[DFT (r2SCAN)] AlCo2Mo [P4/mmm, tetragonal]: elastic constant C13 = 160.3 GPa, elastic constant C33 = 370.2 GPa, elastic constant C44 = 185.2 GPa, Drude plasma energy (mean over directions) = 4.884 eV, Drude plasma energy (in the basal plane) = 5.091 eV, Drude plasma energy (along c) = 4.440 eV
[GFN1-xTB (tight binding)] B2NP [P-4m2]: elastic constant C13 = 135.2 GPa, elastic constant C33 = 456.6 GPa, elastic constant C44 = 220.5 GPa, Poisson's ratio (Hill average) = 0.181, Vickers hardness (empirical estimate) = 28.81 GPa, longitudinal speed of sound in a polycrystal = 12.53 km/s
[DFT (LDA)] AlCuNi [P3m1, trigonal]: elastic constant C13 = 109.4 GPa, elastic constant C33 = 330.2 GPa, elastic constant C44 = 62.25 GPa, Poisson's ratio (Hill average) = 0.332, longitudinal speed of sound in a polycrystal = 5.952 km/s, transverse speed of sound in a polycrystal = 2.983 km/s
[DFT-PBEsol] VTiC2 [P4/mmm, tetragonal]: elastic constant C13 = 123.1 GPa, elastic constant C33 = 650.8 GPa, elastic constant C44 = 197.1 GPa, Drude plasma energy (mean over directions) = 5.078 eV, Drude plasma energy (in the basal plane) = 4.783 eV, Drude plasma energy (along c) = 5.622 eV
[DFT-PBEsol] GaAlSb2 [P-4m2], +1.2% biaxial strain in the (001) plane: elastic constant C13 = 37.27 GPa, elastic constant C33 = 74.82 GPa, elastic constant C44 = 38.17 GPa, energy relative to the unstrained cell = 1.852 meV/atom, mean in-plane stress, positive in tension = 0.979 GPa, Poisson's ratio (Hill average) = 0.252
[PBE+D3(BJ)] ZnSiN2 [R3m, rhombohedral], +0.75% biaxial strain in the (0001) plane: elastic constant C13 = 85.94 GPa, elastic constant C33 = 352.4 GPa, elastic constant C44 = 74.38 GPa, energy relative to the unstrained cell = 1.391 meV/atom, mean in-plane stress, positive in tension = 2.877 GPa, Poisson's ratio (Hill average) = 0.276
[DFT-PBEsol] HfWC [P3m1]: elastic constant C13 = 141.0 GPa, elastic constant C33 = 470.5 GPa, elastic constant C44 = 103.7 GPa, Drude plasma energy (mean over directions) = 1.613 eV, Drude plasma energy (in the basal plane) = 1.577 eV, Drude plasma energy (along c) = 1.684 eV
[DFT-PBEsol] hcp Hf [P63/mmc], at 3 GPa: elastic constant C13 = 82.15 GPa, elastic constant C33 = 221.4 GPa, elastic constant C44 = 50.94 GPa, Poisson's ratio (Hill average) = 0.301, longitudinal speed of sound in a polycrystal = 3.776 km/s, transverse speed of sound in a polycrystal = 2.014 km/s; vs observed: Hf (P63/mmc) at ambient pressure: C13 66 GPa (experimental value quoted from Landolt-Börnstein), C33 196.9 GPa (single crystal, 300 K), longitudinal speed of sound 3840 m/s (polycrystal); Hf (hcp, P63/mmc) at ambient pressure: C44 55.7 GPa (298 K), Poisson's ratio 0.289, transverse speed of sound 2000 m/s
[DFT-PBEsol] TiIr3 [I4/mmm]: elastic constant C13 = 229.1 GPa, elastic constant C33 = 508.4 GPa, elastic constant C44 = 228.6 GPa, Drude plasma energy (mean over directions) = 5.124 eV, Drude plasma energy (in the basal plane) = 5.109 eV, Drude plasma energy (along c) = 5.152 eV
[DFT-PBEsol] InYN2 [R-3m, rhombohedral]: elastic constant C13 = 92.99 GPa, elastic constant C33 = 316.3 GPa, elastic constant C44 = 87.55 GPa, Poisson's ratio (Hill average) = 0.258, longitudinal speed of sound in a polycrystal = 6.511 km/s, transverse speed of sound in a polycrystal = 3.718 km/s
[DFT-PBEsol] TiAl [P63/mmc, hexagonal]: elastic constant C13 = 76.13 GPa, elastic constant C33 = 231.7 GPa, elastic constant C44 = 79.76 GPa, Drude plasma energy (mean over directions) = 4.903 eV, Drude plasma energy (in the basal plane) = 5.403 eV, Drude plasma energy (along c) = 3.704 eV
[DFT-PBEsol] Al3Sb2As [I-4m2, tetragonal]: elastic constant C13 = 44.39 GPa, elastic constant C33 = 86.29 GPa, elastic constant C44 = 39.69 GPa, Poisson's ratio (Hill average) = 0.274, Vickers hardness (empirical estimate) = 4.733 GPa, longitudinal speed of sound in a polycrystal = 4.966 km/s
[DFT-PBEsol] TaVC2 [R3m]: elastic constant C13 = 163.4 GPa, elastic constant C33 = 334.5 GPa, elastic constant C44 = 64.71 GPa, Drude plasma energy (mean over directions) = 4.225 eV, Drude plasma energy (in the basal plane) = 4.422 eV, Drude plasma energy (along c) = 3.800 eV
[DFT-PBEsol] WCo2Ag [P4/mmm]: elastic constant C13 = 244.4 GPa, elastic constant C33 = 283.6 GPa, elastic constant C44 = 103.8 GPa, Poisson's ratio (Hill average) = 0.387, longitudinal speed of sound in a polycrystal = 5.012 km/s, transverse speed of sound in a polycrystal = 2.152 km/s
[DFT-PBEsol] hcp Ru [P63/mmc]: elastic constant C13 = 194.8 GPa, elastic constant C33 = 704.6 GPa, elastic constant C44 = 206.0 GPa, Poisson's ratio (Hill average) = 0.246, longitudinal speed of sound in a polycrystal = 7.109 km/s, transverse speed of sound in a polycrystal = 4.126 km/s; vs observed: C13 168.2 GPa (hcp, single crystal, 298 K, adiabatic), C33 624.2 GPa (hcp, single crystal, 298 K), C44 180.6 GPa (hcp, single crystal, 298 K, adiabatic), Poisson's ratio 0.251 (hcp), longitudinal speed of sound 6.75 km/s (single crystal), transverse speed of sound 3740 m/s (hcp)
[DFT-PBEsol] Ta3Mo [P4/mmm]: elastic constant C13 = 178.8 GPa, elastic constant C33 = 309.9 GPa, elastic constant C44 = 54.21 GPa, Drude plasma energy (mean over directions) = 8.191 eV, Drude plasma energy (in the basal plane) = 8.068 eV, Drude plasma energy (along c) = 8.432 eV